Computed values

Calculations on Mg6SeTe5 (R3) (+3% biaxial strain in the (10-10) plane) with HSE06 hybrid DFT (remark: without LO-TO splitting) yield a highest optical phonon frequency at Γ of 266 cm^-1.
With HSE06 hybrid DFT, we obtain for SnFe3Ge2 (P6/mmm) (-1.5% uniaxial strain along [11-20]) (remark: without LO-TO splitting) a highest optical phonon frequency at Γ of 310 cm^-1.
Calculations on CoPdNi2 (R3m, #160) (under biaxial strain of +2.4% in the (0001) plane) with EAM (force field) (remark: without LO-TO splitting) yield a highest optical phonon frequency at Γ of 291 cm^-1.
With HSE06+D3(BJ), we obtain for vanadium(IV) oxide (P63/mmc, #194) (remark: without LO-TO splitting) a highest optical phonon frequency at Γ of 792 cm^-1. Measurements on VO2 (low-temperature phase, P21/c) find a highest zone-centre phonon of 710 cm⁻¹ (infrared-active, E perpendicular to a_m, infrared spectroscopy).
With DFT (PBEsol), we obtain for cubic barium difluoride (Fm-3m, #225) (under biaxial strain of -1% in the (001) plane) (remark: without LO-TO splitting) a highest optical phonon frequency at Γ of 251 cm^-1. In the lab, unstrained BaF2 (fluorite, Fm-3m) shows a highest zone-centre phonon of 240.9 cm⁻¹ (single crystal, 300 K, Raman spectroscopy).
Calculations on Sr3Ag2Mg2P4 (P-3m1, #164) (+2% (10-10) biaxial strain, out-of-plane dimension fixed) with r2SCAN meta-GGA (remark: without LO-TO splitting) yield a highest optical phonon frequency at Γ of 333 cm^-1.
Calculations on cobalt monoboride (P-6m2, #187) with r2SCAN meta-GGA (remark: without LO-TO splitting) yield a highest optical phonon frequency at Γ of 575 cm^-1.
Calculations on ordered AlSb0.25As0.75 (P21, #4) with r2SCAN meta-GGA (remark: without LO-TO splitting) yield a highest optical phonon frequency at Γ of 353 cm^-1.
Calculations on Ir3PtAl4 (Pmmm, #47) with PET-OMat-S (machine-learned potential) (remark: without LO-TO splitting) yield a highest optical phonon frequency at Γ of 325 cm^-1.
With DFT (PBEsol), we obtain for HfNb2WN4 (Pmm2, #25) (remark: without LO-TO splitting) a highest optical phonon frequency at Γ of 649 cm^-1.
With PET-OMAD-S (machine-learned potential), we obtain for SrPdH4 (Immm, #71) (shear strain of +3% between the [001] and [100] directions) (remark: without LO-TO splitting) a highest optical phonon frequency at Γ of 1920 cm^-1.
Calculations on Ga2AlAsSb2 (P3m1) (on the lattice of Ga2AlPSb2) with HSE06 hybrid DFT (remark: without LO-TO splitting) yield a highest optical phonon frequency at Γ of 351 cm^-1.
With r2SCAN meta-GGA, we obtain for Ag2AsS3 (Imm2, #44) (remark: without LO-TO splitting) a highest optical phonon frequency at Γ of 354 cm^-1.
With DFT (PBEsol), we obtain for Li3NbS3Te (R3m, #160) (+2% (0001) biaxial strain, out-of-plane dimension fixed) (remark: without LO-TO splitting) a highest optical phonon frequency at Γ of 469 cm^-1.
With r2SCAN meta-GGA, we obtain for Mg3HgTe4 (P-43m) (remark: without LO-TO splitting) a highest optical phonon frequency at Γ of 267 cm^-1.
With r2SCAN meta-GGA, we obtain for Ti4MoWAl6 (C2/m, #12) (under uniaxial strain of +1.6% in the [010] direction, other dimensions fixed) (remark: without LO-TO splitting) a highest optical phonon frequency at Γ of 359 cm^-1.
With HSE06 hybrid DFT, we obtain for YCuBC (P4/nmm) (remark: without LO-TO splitting) a highest optical phonon frequency at Γ of 1314 cm^-1.
Calculations on CaPtIn5 (P4/mmm, #123) with DFT (PBEsol) (remark: without LO-TO splitting) yield a highest optical phonon frequency at Γ of 197 cm^-1.
Calculations on Cs2Na2HgAs2 (R-3m, #166) with HSE06 hybrid DFT (remark: without LO-TO splitting) yield a highest optical phonon frequency at Γ of 237 cm^-1.
With HSEsol, we obtain for NbAu4 (I4/m) (remark: without LO-TO splitting) a highest optical phonon frequency at Γ of 172 cm^-1.
Calculations on Ga5AlN4As2 (P3m1, #156) with DFT (PBEsol) (remark: without LO-TO splitting) yield a highest optical phonon frequency at Γ of 875 cm^-1.
Calculations on TiWInC (P-6m2) with PET-OMAD-S (machine-learned potential) (remark: without LO-TO splitting) yield a highest optical phonon frequency at Γ of 692 cm^-1.
With EAM (force field), we obtain for Ti4Al3 (P6/mmm, #191) (shear strain of +3% between the [1-100] and [0001] directions) (remark: doubtful: it relaxed to a cell whose proportions differ from the given one's by over 8%; without LO-TO splitting) a highest optical phonon frequency at Γ of 409 cm^-1.
With HSE06 hybrid DFT, we obtain for wurtzite ZnTe (P63mc) (+3% biaxial strain in the (11-20) plane, other dimensions held) (remark: without LO-TO splitting) a highest optical phonon frequency at Γ of 162 cm^-1. Experiment gives unstrained ZnTe (zinc blende, F-43m) a highest zone-centre phonon of 177 cm⁻¹ (single crystal, 300 K, off-resonance Raman).